Simulation summary

Al5Cu2Ni2Ru (P4/mmm)
functional: GGA-PBEsol
V/N: 13 Å3/atom

Ta2Ni2GeSi (Pmc21)
functional: MACE-MPA-0 (machine-learned potential)
V/N: 14 Å3/atom

Ti4HfN4 (I4/m)
functional: r2SCAN+SOC
V/N: 11 Å3/atom

HfZrTiS6 (Cm)
functional: rVV10
V/N: 22 Å3/atom

Pd2Y3 (P4/mbm)
functional: r²SCAN
V/N: 24 Å3/atom

ScInCr2O8 (P-3m1)
functional: SevenNet-l3i5 (machine-learned potential)
V/N: 17 Å3/atom

TiV3 (P4/nmm)
functional: SevenNet-l3i5 (machine-learned potential)
V/N: 14 Å3/atom

Hf4SeSTe6 (P3m1)
functional: rev-vdW-DF2
V/N: 29 Å3/atom

KCo2Se2 (I4/mmm)
functional: HSE
remark: doubtful: it relaxed to a cell whose proportions differ from the given one's by over 8%
V/N: 22 Å3/atom

alpha-cristobalite SiO2 (P41212)
functional: rigid-ion Morse (force field)
V/N: 13 Å3/atom
lab value: volume 14.36 Å³/atom (301 K, diffraction)

BaMgPF (P4/nmm)
functional: HSE
V/N: 22 Å3/atom

hexagonal diamond Si
functional: Tersoff (force field)
V/N: 20 Å3/atom
lab value: Si (Fd-3m): volume 20.02 Å³/atom (diffraction)

Ti6Cu4In5Pb (Amm2)
functional: PET-OMat-S (machine-learned potential)
V/N: 18 Å3/atom

Zn4CdS4Se (I-4)
functional: GGA-PBEsol
V/N: 21 Å3/atom

AlGa2AsP2 (C2221)
functional: r²SCAN
V/N: 21 Å3/atom

KGeH3 (P21/m)
functional: GGA-PBEsol
V/N: 16 Å3/atom